Computed values

We ran DFT-LDA on Ge2SSe in P21/m and found that its effective mass of electrons is 0.18 mₑ.
We ran PW91 on SiIn in P6₃mc, hexagonal (remark: doubtful: it includes the strain energy of another functional's geometry) and found that its enthalpy of formation is 0.47 eV atom⁻¹.
We ran MACE-MPA-0 (machine-learned potential) on Pd₂Ni₅ in Immm, orthorhombic and found that its lowest zone-centre optic mode frequency (negative when imaginary) is 78.21 cm-1.
When Ca₂SiN₂Cl₂ in C2/m, monoclinic (external pressure of 2 GPa) is calculated with GGA-PBEsol, the volume per atom is 18.5 Å³ per atom.
We ran PBE+U on HfZnO3 in R32 and found that its direction-averaged hole mass m_h (harmonic mean) is 2.012 mₑ.
When rhombohedral Al₄C₃ is calculated with PW91, the direction-averaged hole mass m_h (harmonic mean) is 0.724 mₑ.
We ran MACE-MPA-0+D3(BJ) (machine-learned potential) on La5YO9 in P3m1 (-1.2% biaxial strain in the (0001) plane) and found that its total energy per atom referenced to zero strain is 3.168 meV per atom and its avg. in-plane stress (+ = tension) is -2.723 GPa.
We ran GGA-PBEsol on ordered Mg₀.₄Zn₀.₆S in R3m, rhombohedral and found that its direction-averaged hole mass m_h (harmonic mean) is 0.513 mₑ.
When RhSe2 in P-3m1 is calculated with PBE+D3(BJ), the volumetric mass density is 7.651 g cm⁻³, the avg. NN distance r_NN is 2.485 Å, the lattice constant a is 3.634 Å, the c is 4.950 Å and the smallest separation between any rhodium atom and another atom is 2.485 Å. Experimentally, RhSe2 (pyrite, Pa-3) has a density of 8.012 g/cm³ (powder, X-ray density).
When AlN (under uniaxial strain of -1.6% in the [0001] direction) is calculated with PBEsol+D3, the lowest zone-centre optic mode frequency (negative when imaginary) is 241.9 cm-1.
When calcite-type VBO3 in R-3c (no spin) is calculated with WC, the theoretical electronic band gap is 0.00 eV.
We ran PET-MAD-S 1.6 (machine-learned potential) on YSc₄GaN₆ in Cmmm, orthorhombic (under biaxial strain of -0.8% in the (010) plane) and found that its volume per atom is 11.5 Å³ per atom.
We ran r²SCAN on an isolated sheet of ordered WS₀.₅Se₁.₅ (in-plane uniaxial ε = +1%, ⊥ shortest lattice translation) and found that its in-plane strain perpendicular to the loading direction is -0.204 %.
We ran BLYP on Ru3Ir in R-3m and found that its electronic DOS in a window of about ±0.2 eV centered on the Fermi energy is 0.991 states/eV per atom and its Fermi velocity averaged over the Fermi surface is 6.326 10⁵ m/s.
We ran PET-OMat-S (machine-learned potential) on ordered AlAs₀.₅P₀.₅ in P3m1, trigonal and found that its lowest zone-centre optic mode frequency (negative when imaginary) is 86.39 cm-1.
When Sc₂CS in P3m1, trigonal is calculated with GGA-PBE, the volumetric mass density is 2.778 g cm⁻³, the avg. NN distance r_NN is 2.211 Å, the lattice constant a is 3.803 Å, the c is 6.396 Å and the average Sc-site bond length (first coordination sphere) is 2.211 Å.
We ran revPBE on rock-salt CsF in Fm-3m and found that its effective mass of electrons is 0.43 mₑ.
We ran GGA-PBEsol on ordered MnSe₀.₅Te₀.₅ in Cm, monoclinic and found that its direction-averaged hole mass m_h (harmonic mean) is 1.643 mₑ and its highest spin magnetic moment among all atomic sites is 4.012 Bohr magnetons.
We ran r²SCAN on MgSiN₂ in P3m1, trigonal and found that its bulk modulus B_0 is 164 GPa. Measurements on MgSiN2 (Pna21) find a bulk modulus of 184 GPa (powder).
We ran PET-OMat-S (machine-learned potential) on Hf₅C₂N₃ in I4/mmm, tetragonal and found that its volume per atom is 12.0 Å³ per atom.
We ran GGA-PBEsol on Sn6C5 in C2/m (+4.5% shear strain between [010] and [001]) and found that its electronic DOS in a window of about ±0.4 eV centered on the Fermi energy is 0.291 states/eV per atom, its total energy per atom referenced to zero strain is 6.284 meV per atom and its σ_shear is 2.885 GPa.
We ran GGA-PBE on MoCoNiSi₆ in I4mm, tetragonal and found that its volume per atom is 14.0 Å³ per atom.
We ran GGA-PBE on Nb₅Si₃ in I4/mcm, tetragonal (under biaxial strain of +3% in the (001) plane) and found that its electronic DOS in a window of about ±0.4 eV centered on the Fermi energy is 0.460 states/eV per atom.
We ran PET-OMat-S (machine-learned potential) on InAlAsBi in Pmm2, orthorhombic (with the lattice vectors of InAlAsSb) and found that its lowest zone-centre optic mode frequency (negative when imaginary) is 38.99 cm-1.